First-principles data

With r2SCAN meta-GGA, we obtain for V5Te4 (I4/m) a calculated band gap of 0.00 eV.

Calculations on Mn2Co4GeSb (P4/mmm) with r²SCAN-L yield a calculated band gap of 0.00 eV.

Calculations on CoNiAl2 (Fm-3m) (on the lattice of NiAgAl2) with GAM yield a calculated band gap of 0.00 eV.

Calculations on C20H16Br4FeS8Se8 (P-1) (-2.4% biaxial strain in the (010) plane, other dimensions held) with rVV10 (remark: doubtful: the cell isn't fully relaxed) yield a calculated band gap of 0.00 eV.

Calculations on Ni3In (P63/mmc) (-0.8% uniaxial strain along [0001]) with HSE06 hybrid DFT yield a calculated band gap of 0.00 eV. As measured, unstrained Ni3In (P63/mmc) has a band gap of 0 eV (a metal, no gap).

Calculations on zinc-blende beryllium oxide with GW (G₀W₀@PBE) yield a calculated band gap of 9.40 eV. Measurements on BeO (P63mc) find a band gap of 10.59 eV (ground-state structure, not zinc-blende; at Γ).

With DFT (PBEsol), we obtain for CdZn4S2Se3 (Imm2) (-2% biaxial strain in the (100) plane) a calculated band gap of 1.23 eV.

With evGW0@PBEsol, we obtain for Zn3STe2 (P3m1) a calculated band gap of 1.30 eV.